First-principles data

r2SCAN meta-GGA gives Cu3AgCd2Si2Te8 in C2, #5 a calculated smallest direct gap of 0.660 eV.
vdW-DF2 gives CaAgAs in P63mc (remark: doubtful: the gap is so narrow that the bands may be crossed or inverted) a calculated smallest direct gap of 0.046 eV.
r2SCAN meta-GGA predicts that wurtzite LiCl has a calculated smallest direct gap of 6.650 eV. As measured, LiCl (Fm-3m) has a band gap of 9.4 eV.
GGA-PBEsol predicts that Th4N2As2SO in C222, #21 has a calculated smallest direct gap of 0.309 eV.
HSE06 hybrid DFT gives C54 RuAl2 a calculated smallest direct gap of 1.738 eV, a shear modulus (Hill average) of 121.2 GPa, a Young's modulus (Hill average) of 299.1 GPa, a Poisson's ratio (Hill average) of 0.234, a longitudinal speed of sound in a polycrystal of 7.445 km/s and a transverse speed of sound in a polycrystal of 4.387 km/s.
evGW@r²SCAN predicts that CsRb3Cd4O2S4 in P1 has a calculated smallest direct gap of 3.227 eV.
GW (G0W0@r²SCAN) predicts that InSiO3 in P-31m, #162 (-1% [1-100] uniaxial strain) has a calculated smallest direct gap of 4.388 eV.
GGA-PBEsol gives PbCdSSe in Cm, #8 (remark: doubtful: the gap is so narrow that the bands may be crossed or inverted) a calculated smallest direct gap of 1.165 eV.
HSE06 hybrid DFT gives HfZrTiSe6 in Cm a calculated smallest direct gap of 0.854 eV.
HSE06+D3 gives C2H6Cl5SeTa in Cmc2_1, #36 (pressure: 1 GPa) a calculated smallest direct gap of 3.242 eV and a hole mass (harmonic mean over directions) of 4.399 m_e.
HSE06 hybrid DFT predicts that In4PAsSb2 in Aem2, #39 (pressure: 2 GPa) has a calculated smallest direct gap of 0.535 eV.
M11-L gives ZrSeTe in P2_1/m, #11 a calculated smallest direct gap of 0.567 eV.
PBEsol+D3 predicts that Ag2BrI in P4/mmm, #123 (in the unit cell of Na2BrI) has a calculated smallest direct gap of 2.219 eV.
HSE06 hybrid DFT predicts that MgBi2O4 in C2/m, #12 (pressure: 3 GPa) has a calculated smallest direct gap of 3.305 eV and a hole mass (harmonic mean over directions) of 0.869 m_e.
r²SCANh predicts that rhombohedral perovskite LaGaO3 (shear strain of +5.4% between the [0001] and [1-100] directions) has a calculated smallest direct gap of 5.401 eV. Measurements on unstrained LaGaO3 (Pnma) find a band gap of 4.4 eV.
revTPSS gives Ba5As2OSe in P4/mmm (on the lattice of Ba5Sb2OSe) a calculated smallest direct gap of 0.754 eV.
HSE06 hybrid DFT gives wurtzite InP a calculated smallest direct gap of 1.474 eV and a hole mass (harmonic mean over directions) of 0.228 m_e. Experimentally, InP (P63mc) has a band gap of 1.42 eV (nanostructure, 300 K, photoluminescence) and a hole mass of 0.81 m_e (nanostructure, along c, magneto-photoluminescence up to 29 T).
HSE06+D3 predicts that ScHI2 in R3m, #160 (shear strain of +3% between the [1-100] and [0001] directions) has a calculated smallest direct gap of 3.322 eV, a hole mass (harmonic mean over directions) of 0.843 m_e, an energy relative to the unstrained cell of 0.260 meV/atom and a shear stress of 0.121 GPa.
r2SCAN meta-GGA predicts that Y3GaO6 in Cmc2_1, #36 (biaxially strained by -1% in the (001) plane) has a calculated smallest direct gap of 4.596 eV. When unstrained Y3GaO6 (Cmc21) is measured, the band gap is 5.49 eV (powder, UV-visible absorption).
rVV10 gives C18H14O2S2 in P-1, #2 (pressure: 2 GPa) a calculated smallest direct gap of 0.965 eV.
r2SCAN meta-GGA predicts that CdScPS in R3m, #160 (in the unit cell of CdInPS) has a calculated smallest direct gap of 2.460 eV.
HSE06 hybrid DFT gives InAlB2P4 in P3m1 (-1.5% biaxial strain in the (0001) plane) (remark: doubtful) a calculated smallest direct gap of 0.631 eV.
GW (G0W0@r²SCAN) predicts that BaLa2O4 in Cmcm, #63 (under uniaxial strain of +1.5% in the [100] direction, other dimensions fixed) has a calculated smallest direct gap of 3.985 eV.
TASK predicts that Ba2Zn2PSbO in Cm (on the lattice of Ba2Zn2PAsO) has a calculated smallest direct gap of 1.175 eV.
optB88-vdW gives C4H11NO2Te in Pmn2_1, #31 a calculated smallest direct gap of 2.838 eV.
rVV10 gives WS2 in P-6m2, #187 (pressure: 1.5 GPa) a calculated smallest direct gap of 1.789 eV. Experiment gives WS2 (P63/mmc) at ambient pressure a smallest direct gap of 1.97 eV (spectroscopic ellipsometry).
GGA-PBEsol gives CaLaBiZrO6 in R3 a calculated smallest direct gap of 3.332 eV.
HSE06@PBE gives InGa5P6 in Pmm2 (+2.25% shear strain between [100] and [010]) a calculated smallest direct gap of 2.179 eV.
optB88-vdW predicts that InF3 in R-3c (-1.5% biaxial strain in the (0001) plane) has a calculated smallest direct gap of 3.824 eV. Measurements on unstrained InF3 (R-3c) find a band gap of 8.2 eV.
HSE06 hybrid DFT gives BP in P6_3/mmc, #194 (biaxially strained by -0.75% in the (0001) plane) a calculated smallest direct gap of 1.284 eV and a hole mass (harmonic mean over directions) of 0.348 m_e. In experiments on BP (F-43m), the smallest direct gap is 4.25 eV (film, photo- and electroreflectance).
HSE06 hybrid DFT gives Bi2TeO6 in Aea2, #41 (biaxially strained by +0.75% in the (001) plane) a calculated smallest direct gap of 2.740 eV.
HSE06 hybrid DFT predicts that Ba2CaS3 in P-3m1, #164 has a calculated smallest direct gap of 3.439 eV.